Crystal & Symmetry & Method & Volume [Å³ per atom] & observed \\
\hline
LiMnGaAs2 & P-4m2 & r2SCAN meta-GGA & 21.1 & - \\
CrB-type NbB & - & r2SCAN meta-GGA & 11.4 & volume 11.39 Å³/atom (diffraction) \\
triclinic VNiF₈ & P1̄ & r²SCAN+U & 13.2 & - \\
cubic HgPt₄Gd & F4̄3m & r2SCAN meta-GGA & 18.2 & - \\
Sn2Sb2Te5 & P-3m1 & r²SCAN+rVV10 & 32.3 & - \\
NiCoO2 & R-3m & DFT (PBE) & 9.7 & - \\
Co3AuN & Pm-3m & r2SCAN meta-GGA & 11.2 & - \\
trigonal In₂AuNi & P3̄m1 & r2SCAN meta-GGA & 19.7 & - \\